DFT results

SrCd3O4 in Cmmm, gap: G0W0, wavelength: 589, thickness: 500 by G0W0@r²SCAN => calculated E_g (G0W0, target gap for shifting the spectrum) 1.51 eV
MgCd4S5 in I-4, no. 82 by G0W0@r²SCAN => calculated E_g (G0W0, target gap for shifting the spectrum) 2.91 eV, calculated G₀W₀ gap 2.91 eV
ZnBe2Se3 in Cc, no. 9 by G0W0@r²SCAN => calculated E_g (G0W0, target gap for shifting the spectrum) 4.14 eV, calculated G₀W₀ gap 4.14 eV
antiperovskite Ca3SbN by G0W0@r²SCAN => calculated E_g (G0W0, target gap for shifting the spectrum) 1.46 eV, calculated G₀W₀ gap 1.46 eV
LiSi2N3 in Cmc21, no. 36 by G0W0@r²SCAN => calculated E_g (G0W0, target gap for shifting the spectrum) 7.43 eV, calculated G₀W₀ gap 7.43 eV; vs expt.: band gap = 6.4 eV (powder)
MgCd4Se5 in I-4, no. 82 by G0W0@r²SCAN => calculated E_g (G0W0, target gap for shifting the spectrum) 2.25 eV, calculated G₀W₀ gap 2.25 eV